DFT results

LiAuH2 in R-3m was studied in PET-OMat-S (machine-learned potential), where its volume equals 10.7 Å³ per atom.
Within PET-OMat-S (machine-learned potential), ZrTa₂Al₄ in I4/mmm, #139 is found to have a volume of 17.7 Å³ per atom.
Within LDA, ZnCuS2 in P-4m2 is found to have a volume of 17.8 Å³ per atom.
Sc₉Bi₃C₂N in P3̄m1, #164 was studied in HSE06, where its volume equals 18.5 Å³ per atom.
PtAu₈ in I4/mmm, #139 was studied in MACE-MPA-0 (machine-learned potential), where its volume equals 17.7 Å³ per atom.
Fe₇Co₂Al₃ in Immm, #71 was studied in PBEsol, where its volume equals 11.3 Å³ per atom.
chalcopyrite CdSiSb₂ was studied in r2SCAN, where its volume equals 30.3 Å³ per atom.
Within PBEsol, La₃Pd₃PtGa₄ in Imm2, #44 is found to have a volume of 20.8 Å³ per atom.
Cs₂PdI₂Cl₄ in I4/mmm, #139 was studied in HSE06, where its volume equals 34.9 Å³ per atom. Measurements on it find a volume of 33.15 Å³/atom (diffraction).
AgAu₄Sn in C2/m, #12 was studied in PBEsol, where its volume equals 17.8 Å³ per atom.
Within PET-OMat-S (machine-learned potential), CaNiSi₂ in Cmcm, #63 is found to have a volume of 17.5 Å³ per atom.
Within PET-OMat-S (machine-learned potential), In₈Al₄P₆SbAs₅ in Cm, #8 is found to have a volume of 26.4 Å³ per atom.
Ba2ZrTaO6 in Fm-3m was studied in HSE06, where its volume equals 14.2 Å³ per atom.
Y16Sc3Al5O36 in P1 was studied in LDA, where its volume equals 13.3 Å³ per atom.
Within EAM (force field), ZrPd₂Au in I4/mmm, #139 is found to have a volume of 17.8 Å³ per atom.
Within PBEsol, BiInS₃ in Pnma, #62 is found to have a volume of 23.6 Å³ per atom.